Computed values

NiPt2Co in Cm, under uniaxial strain of -1.5% in the [100] direction, other dimensions fixed by EAM (force field) => E_strained − E_unstrained 3.073 meV per atom, uniaxial stress σ (positive in tension) -5.192 GPa
GaLiCs2I6 in P4/mmm by PBEsol => V/N 38.3 Å³/atom
Sr2FeO3F in P4/nmm, -0.5% biaxial strain in the (001) plane by HSE06 => magnetic moment per atom 0.71 μ_B/atom
ZrSi3O8 in C2/m by vdW-DF-C09 => directional harmonic mean hole mass ⟨1/mh*⟩⁻¹ 1.613 m0
Al2InP2N in P3m1 by PBEsol (remark: doubtful: the cell is unstable against strain in DFT) => second-order elastic constant C11 94.01 GPa, second-order elastic constant C12 99.31 GPa, second-order elastic constant C13 63.76 GPa, second-order elastic constant C33 195.5 GPa, second-order elastic constant C44 33.75 GPa
InAl3O6 in Cm, +0.8% biaxial strain in the (010) plane by r2SCAN => V/N 10.7 Å³/atom
calcite-type vanadium borate in R-3c by PBEsol => V/N 8.8 Å³/atom [experiment: volume 8.64 Å³/atom (diffraction)]
Cd2SSe in R3m by PBEsol => mass density 5.265 g/cm³, mean nearest-neighbour distance 2.554 Å, unit-cell edge length a 4.213 Å, c-axis length 20.68 Å, mean distance between the cadmium site and the 4 closest atoms 2.582 Å
In2TeSe, sheet by PBEsol => unit-cell edge length a 4.144 Å, mean nearest-neighbour distance 2.732 Å, z_max − z_min of the atomic positions 5.435 Å, shortest Te nearest-neighbour distance 2.805 Å, first-shell Te bond distance (max.) 2.805 Å
Rh3Hf in Pm-3m, at 10 gigapascals by PBE => DOS near EF (about ±0.2 eV) 0.803 states/eV per atom, average Fermi velocity 4.641 10⁵ m/s
Co2NI in P-4m2 by PBEsol => lowest optical-branch frequency at the BZ center (negative for an imaginary mode) 70.71 cm^-1
AlNb6SiC4 in P-6m2 by PBE (remark: doubtful: it includes the strain energy of another functional's geometry) => E_form -0.61 eV/atom